Computed values

At the r2SCAN+U level, RuFeSr2O6 [No. 127] shows a formation energy of -2.25 eV atom⁻¹.

According to PBE, NbZrC2 [No. 166] has a formation energy of -0.72 eV atom⁻¹.

According to r2SCAN, TaBiO4 [No. 52] has a r2SCAN-calculated ε_inf of 5.35.

At the r2SCAN level, Rh3Ti2Zr3 [No. 193] (remark: the magnetic order is undecided) shows a net magnetization of 0.14 μ_B/atom.

At the PBEsol+DMFT at 600 K with a fixed double counting, paramagnetic level, L21 AlNbCo2 (double counting: fixed, kelvin: 600) shows a charge gap of the paramagnetic DMFT solution of 0.0 eV, a mass enhancement m*/m from DFT+DMFT of 2.1, a γ_DMFT per f.u. of 27.5 mJ/(mol K²), a maximum persistent local magnetic moment along one axis in the paramagnetic state (DMFT) of 0.6 μ_B and a largest equal-time local moment along one axis in DMFT of 1.70 μ_B.

At the r2SCAN level, Mg4Pt3H2 [I4/mmm] shows a net magnetization of 0.00 μ_B/atom.

At the r2SCAN+rVV10 level, Sn3AgSbTe5 [No. 8] shows a volume of 30.2 Å³/atom.

According to r2SCAN, Pd2Y3Si [No. 62] has a computed VBM–CBM gap of 0.00 eV.

According to r2SCAN+U, Fe2AsO6 [No. 31] has a net magnetization of 0.00 μ_B/atom.

At the r2SCAN linear response level, NiNa2F5 [No. 71] (transition: Néel) shows a Weiss temperature from linear-response exchange parameters of -388 K, an energy width of the spin-wave dispersion from a linear-response (LR) calculation of 288 meV and a linear-response magnon speed of 168.9 km s⁻¹.

According to r2SCAN+rVV10, CaVP2Se6 [R3] has a formation energy of -0.79 eV atom⁻¹.

At the r2SCAN level, A15 Zr3Au [Pm-3n] (species: InSb) shows an energy given off on taking up solid InSb of 2.31 eV per formula unit of InSb and an InSb mass uptake (step 1) of 13.7 %.

According to r2SCAN+rVV10, NaPd2AlO6 [P-31m] has a bulk modulus B of 70 GPa.

At the r2SCAN level, CoNaS2 [No. 15] (remark: the magnetic order is undecided) shows a max. atomic moment of 2.07 μ_B, a saturation magnetization of 0.00 T and a FM stabilisation energy against the most favourable competing order of -111 meV per magnetic atom.

At the r2SCAN level, RbScS2O8 [No. 164] shows a net magnetization of 0.00 μ_B/atom.

At the PBE level, Ir4NaB4 [No. 86] shows a volume of 12.7 Å³/atom.

According to r2SCAN, FeTi5Sb2 [No. 140] has a calculated density of 6.43 g/cm^3, a cohesive energy Ec of 4.59 eV atom⁻¹ and a total density of states (TDOS) at EF of 0.92 per eV per atom.

As measured, VYbO4 (I41/amd) has an optical gap of 3.79 eV (at an unstated temperature, by optical absorption, on a single crystal). According to HSE06, zircon-type VYbO4 has a computed VBM–CBM gap of 4.48 eV.

According to r2SCAN, PbCs2F6 [No. 225] has a formation energy of -2.63 eV atom⁻¹.

According to r2SCAN+rVV10, BiCa2 [No. 139] has a calculated density of 4.91 g/cm^3, a decomposition energy ΔEd (compound minus competing phases) of -6 meV per atom and a cohesive energy Ec of 3.26 eV atom⁻¹.

According to r2SCAN+rVV10, HfLiI4 [No. 2] has a volume of 33.1 Å³/atom.

At the RPBE level, In2NaPS2 [No. 119] (compare: mixture) shows a RPBE equilibrium volume of 28.32 Å³/atom and a RPBE enthalpy of formation ΔHf at 0 K of -0.639 eV atom⁻¹.

According to HSEsol, PdAg2Br6 [No. 12] has a computed VBM–CBM gap of 0.53 eV.

At the r2SCAN level, AlAu [No. 198] shows a net magnetization of 0.00 μ_B/atom.

Experiment gives BaS3 (P-421m) a density of 3.94 g/cm³. At the r2SCAN+rVV10 level, BaS3 [No. 18] shows a calculated density of 3.66 g/cm^3, a decomposition energy ΔEd (compound minus competing phases) of 59 meV per atom and a cohesive energy Ec of 4.13 eV atom⁻¹.

At the PBE level, ZrNiAl-type SnPdLa shows a volume of 24.3 Å³/atom.

According to r2SCAN, Al3Pd2CoSc3 [No. 189] has a formation energy of -0.73 eV atom⁻¹.

According to r2SCAN, SbCl3 [Pnma] has a r2SCAN-calculated ε_inf of 3.67.

At the PBE level, Mn2CsSb2 [No. 139] shows a net magnetization of 0.00 μ_B/atom.

At the r2SCAN level, K2PbPdF6 [Fm-3m] shows a formation energy of -2.34 eV atom⁻¹.

According to r2SCAN+U, MoPd2TlF6 [No. 225] has a volume of 15.7 Å³/atom.

When BiAgP2Se6 (R-3) is measured, the band gap is 1.44 eV (single crystal, optical transmission). At the r2SCAN+rVV10 level, BiAgP2Se6 [No. 163] shows a computed VBM–CBM gap of 1.64 eV.